crystal & space group & case & theory & remark & result & experiment \\
\hline
zirconium silicate (ZrSiO$_4$) & Amm2 & - & HSE06@PBE & - & calculated smallest direct gap 6.496 eV & - \\
indium gallium aluminum nitride (InGa$_4$AlN$_6$) & P3m1 & - & PBE & - & hole mass (harmonic mean over directions) 0.574 m_e & - \\
platinum palladium silicide (PtPdSi) & Pm & - & PBEsol & - & density of states within about 0.2 eV of the Fermi level 0.198 states/eV per atom & - \\
rock-salt indium nitride & Fm$\bar{3}$m & uniaxial [001] strain of -0.75% & PBEsol & without LO-TO splitting & highest zone-center phonon frequency 305 cm⁻¹ & InN (F-43m): highest zone-centre phonon 457 cm⁻¹ (film, Raman scattering) \\
intermetallic Cu$_3$Co & Cmmm & - & LDA & - & mean Fermi velocity 3.807 10⁵ m/s; spin polarisation near the Fermi level -47.70 %; largest spin moment on one atom 1.306 μB & - \\
FeNiC$_2$O$_6$ & R$\bar{3}$ & - & PET-OMat-S (machine-learned potential) & not the ground state; without LO-TO splitting & highest zone-center phonon frequency 1378 cm⁻¹ & - \\
PbSi$_2$C$_3$ & P3m1 & under 3 GPa & PET-OMat-S (machine-learned potential) & - & lowest optical phonon at the zone centre (negative if imaginary) 101.9 cm⁻¹ & - \\
sodium silver bromide (NaAgBr$_2$) & P4/mmm & - & PBEsol & - & mean electron effective mass 0.22 electron masses & - \\
Hf$_2$N$_2$FBr & - & nanosheet & r2SCAN+rVV10 & doubtful & electron affinity 3.92 eV & - \\
Ge3Sn3Si2 & Cm & - & GFN1-xTB (tight binding) & - & volume 27.8 Å³ per atom & - \\
lanthanum lutetium aluminum oxide (LaLuAl$_2$O$_6$) & Imm2 & (100)-plane biaxial strain: -1.5%, cell clamped out of plane & PBEsol & - & energy relative to the unstrained cell 8.108 meV/atom; mean in-plane stress, positive in tension -8.110 GPa & - \\
hafnium zirconium tantalum nitride (HfZrTaN$_3$) & P3m1 & - & PET-OMat-S (machine-learned potential) & - & bulk modulus 269 GPa & - \\
SiO2 & C2221 & +3% uniaxial strain along [001], other dimensions held & r2SCAN & - & mean distance to the nearest neighbour 1.610 Å; shortest distance from O to its first shell of neighbours 1.608 Å; longest distance from O to its first shell of neighbours 1.615 Å & - \\
Fe$_4$Co$_4$CN & P4/mmm & - & PBEsol & - & volume 10.0 Å³ per atom & - \\
B$_3$SbN$_2$As$_2$ & P3m1 & - & PET-OMAD-S (machine-learned potential) & - & elastic constant C11 142.6 GPa; elastic constant C12 175.6 GPa; elastic constant C13 24.94 GPa; elastic constant C33 122.2 GPa; elastic constant C44 -16.03 GPa & - \\
calcium thallium scandium nitride (CaTlScN$_2$) & R3m & - & PBEsol & - & volume 15.6 Å³ per atom & - \\
Pb2HfTiO6 & Pmm2 & -0.8% biaxial strain in the (001) plane & PBE & doubtful & hole mass (harmonic mean over directions) 0.548 m_e & - \\
Rb3CrBr6 & I4/mmm & at 4 GPa & PBEsol & - & change in volume -15.39 % & - \\
ordered BaZr$_{0.5}$Ti$_{0.5}$O$_3$ & Amm2 & -3% (001) biaxial strain & PBEsol & doubtful & energy relative to the unstrained cell 25.97 meV/atom & - \\
intermetallic RuRhCo$_2$ & P4/mmm & - & PBEsol & - & density of states within about 0.2 eV of the Fermi level 1.346 states/eV per atom; mean Fermi velocity 3.596 10⁵ m/s; spin polarisation near the Fermi level -9.21 %; largest spin moment on one atom 1.084 μB & - \\
Bi5GaSe4Te5 & P3m1 & - & PBE+D3(BJ) & - & formation energy -0.27 eV per atom & - \\
BaSrHfSnO6 & Pmmm & -1.6% uniaxial strain along [010] & r2SCAN+SOC & - & volume 13.9 Å³ per atom & - \\
ordered InAs$_{0.5}$Sb$_{0.5}$ & P4mm & relaxed from a Pmm2 structure & SevenNet-l3i5 (machine-learned potential) & - & volume 27.4 Å³ per atom & - \\
zinc-blende gallium antimonide & - & +1% (001) biaxial strain & PBEsol & - & density 5.511 g/cm³; mean distance to the nearest neighbour 2.656 Å; shortest distance from Sb to its first shell of neighbours 2.656 Å; longest distance from Sb to its first shell of neighbours 2.656 Å; strain normal to the (001) plane -0.902 % & unstrained GaSb (zincblende, F-43m): density 5.61 g/cm³ (298 K) \\